1. ZnIn₃AsS₄ (P1): DFT-HSE06 calculated smallest direct gap 2.157 eV, reciprocal of the direction-averaged inverse hole effective mass 0.477 m_e, Hill-averaged shear modulus GH 19.80 GPa, Young's modulus (Voigt–Reuss–Hill average) 49.15 GPa, ν (Hill average) 0.241, polycrystalline longitudinal elastic wave velocity vl 3.658 km/s
2. chalcopyrite magnesium silicon nitride (I-42d), under uniaxial strain of +4.5% in the [110] direction: DFT-HSE06 calculated smallest direct gap 4.981 eV; vs experiment: MgSiN2 (Pna21): smallest direct gap 6.35 eV (film, optical transmittance)
3. ordered CdS₀.₂₅Se₀.₅Te₀.₂₅ (R3m): MS1 calculated smallest direct gap 0.366 eV
4. La₄Ti₃O₁₂ (R-3): DFT-HSE06 calculated smallest direct gap 4.572 eV; vs experiment: band gap 3.95 eV (powder, diffuse reflectance onset)